GGA-PBEsol gives W2SSeTe2 (P3m1) a calculated minimum direct band gap of 0.368 eV.

r²SCAN gives CdMg3S3Te (P3m1, #156) (biaxially strained by -1% in the (0001) plane) an a-axis lattice constant of 4.144 Å, a unit-cell edge length c of 13.71 Å, a density ρ of 3.331 g/cm^3, a nearest-neighbor distance averaged over all atoms of 2.499 Å, a minimum first-shell coordination distance d_min of S of 2.442 Å and a longest S–neighbour distance in the first coordination sphere of 2.552 Å.

SevenNet-l3i5 (machine-learned potential) predicts that SnLa2TiO6 (R-3, #148) has a lowest zone-centre optic mode frequency (negative when imaginary) of -94.87 1/cm.

HSE predicts that 2H-SiGe has a calculated minimum direct band gap of 1.016 eV.

GGA-PBE gives BaTaO3 (Pm-3m, #221) (biaxially strained by -3% in the (001) plane) a density of states within about 0.2 eV of the Fermi energy of 0.220 states/eV per atom.

GGA-PBE predicts that KRbGe2O3 (R-3m, #166) has a calculated VBM–CBM gap of 1.20 eV.

GGA-PBE predicts that rock-salt HfC (Fm-3m, #225) (biaxially strained by -1.5% in the (110) plane) has a lowest zone-centre optic mode frequency (negative when imaginary) of 433.3 1/cm.

When unstrained ZnSe (P63mc) is measured, the volume is 22.39 Å³/atom (diffraction). Stillinger-Weber (force field) gives wurtzite ZnSe (P63mc, #186) (biaxially strained by +0.75% in the (0001) plane) a volume of 23.0 A^3/atom.

PET-MAD-S 1.6 (machine-learned potential) gives Na6CSe (P-6m2, #187) a lowest zone-centre optic mode frequency (negative when imaginary) of -132.8 1/cm.

MS2 gives PbGeBr6 (P312, #149) (using the PbSnBr6 cell parameters) a calculated minimum direct band gap of 1.647 eV.

GGA-PBE predicts that MgSiSb2 (Pna21) has a heat of formation of -0.04 eV/atom.

TPSS gives SrLiSn (P63/mmc, #194) a density of states within about 0.4 eV of the Fermi energy of 0.238 states/eV per atom.

Experimentally, unstrained AgBiSe2 (R-3m) has a volume of 24.77 Å³/atom (diffraction). GGA-PBEsol gives rhombohedral AgBiSe2 (R-3m) (+2.4% uniaxial strain along [11-20]) a volume of 23.9 A^3/atom.

PET-MAD-S 1.6 (machine-learned potential) predicts that WMoN2 (P63/mmc, #194) (remark: without LO-TO splitting) has a highest phonon wavenumber at q = 0 (without LO–TO splitting) of 518 1/cm.

GGA-PBEsol gives Mg14SnSb (Amm2, #38) (biaxially strained by -1.2% in the (001) plane) a longest Sn–neighbour distance in the first coordination sphere of 3.358 Å and a strain perpendicular to the (001) plane of 0.767 %.

DFT-LDA predicts that Mg3Zn5O8 (Imm2, #44) has a harmonic mean of the directional hole effective masses of 0.943 m₀.